Computed values

formula, symmetry, case, lab value, theory, remark, heat of formation [eV atom⁻¹]
Ge1 Ni2 Si1, "Pmc21, orthorhombic", -, -, r2SCAN meta-GGA, -, -0.36
Si1 Sn1 Zr3, "Cmmm, orthorhombic", -, -, TPSS, doubtful: it includes the strain energy of another functional's geometry, -0.74
MgHg2ZnS4, P3m1, -, -, DFT-LDA, doubtful: it includes the strain energy of another functional's geometry, -0.69
Mo1 Se4 Ti1, "C2/m, monoclinic", "two-dimensional crystal, 1 monolayer", -, PET-OMat-S (machine-learned potential), doubtful: it includes the strain energy of another functional's geometry, -0.79
Sr2AgBi, Fm-3m, -, -, DFT (PBEsol), -, -0.64
Co1 In2 Ni5, "I4/mmm, tetragonal", -, -, r2SCAN meta-GGA, doubtful: it includes the strain energy of another functional's geometry, 0.01
Ag1 Cu1 F8 Ti1, "P3m1, trigonal", -, -, r2SCAN meta-GGA, -, -2.41
La1 Lu1 S3, "Pnma, orthorhombic", -, -, r2SCAN meta-GGA, -, -2.46
AgIr2Cu21, P2/m, -, -, HSE06 hybrid DFT, -, 0.07
In2GeSTe2, I4mm, -, -, DFT (PBEsol), -, -0.24
nickel bismuthide, "Cmcm, orthorhombic", -, "NiBi (P63/mmc): formation enthalpy -7.4 kJ/mol, or -0.03835 eV/atom (298.15 K, solution calorimetry in liquid Bi)", MS-PBEl, doubtful: it includes the strain energy of another functional's geometry, 0.07
Al1 N3 Sc1 Y1, "Cm, monoclinic", -, -, MACE-MPA-0 (machine-learned potential), -, -1.47
Ag1 O3 Se1, "P-1, triclinic", "two-dimensional crystal, 1 monolayer", -, DFT-LDA, doubtful: it includes the strain energy of another functional's geometry, -0.61
Sr3Ga2As4, C2/c, -, -, r2SCAN meta-GGA, -, -1.06
Ga1 Ni1 Ru3 Y4, "Cm, monoclinic", -, -, r2SCAN meta-GGA, -, -0.44
Al4 Mn1 Pt2, "R-3m, rhombohedral", -, -, r2SCAN meta-GGA, doubtful, -0.90
Hg4 Mg6 S1 Se1 Te8, "Pm, monoclinic", -, -, PET-OMAD-S (machine-learned potential), -, -0.59
ScSe, P63/mmc, -, -, vdW-DF-cx, -, -1.69
Ag2 Mg1 Si1 Te4, "I-42m, tetragonal", -, -, PET-OMAD-S (machine-learned potential), -, -0.21
La2Pt4Al3Sn, P-4m2, -, -, DFT-LDA, doubtful: it includes the strain energy of another functional's geometry, -1.06
C1 Hf1 N2 Zr2, "I4/mmm, tetragonal", -, -, PET-OMat-S (machine-learned potential), -, -1.58
ScInGaAlN4, Pm, -, -, WC, doubtful: it includes the strain energy of another functional's geometry, -0.89
Al6 Ni1 Ta1, "C2, monoclinic", -, -, r2SCAN+rVV10, doubtful: it includes the strain energy of another functional's geometry, -0.26
Be1 Ge1 Li2 Se4, "I-4, tetragonal", -, -, AM05, -, -0.78
Au1 Ba2 Sb1, "P4/mmm, tetragonal", -, -, HSE06 hybrid DFT, -, -0.94
Si1 Ti2, "P63/mmc, hexagonal", -, -, PET-OMAD-S+D3(BJ) (machine-learned potential), -, -0.76
P1 Se3 Sn4, "I4/mmm, tetragonal", -, -, r2SCAN meta-GGA, -, -0.27
ZrSbSe, Immm, -, -, DFT (PBEsol), -, -0.98
BaSiS3, C2/m, -, -, WC, doubtful: it includes the strain energy of another functional's geometry, -1.36
Li2 Na3 O4 Ru1, "C2, monoclinic", -, -, SevenNet-0 (machine-learned potential), -, -1.30
Ca2 Cu3 Ga1, "P63/mmc, hexagonal", -, -, r2SCAN meta-GGA, -, -0.23
mercurous sulphate, "P2/c, monoclinic", -, formation enthalpy -743.09 kJ/mol (298 K), rev-vdW-DF2, -, -1.04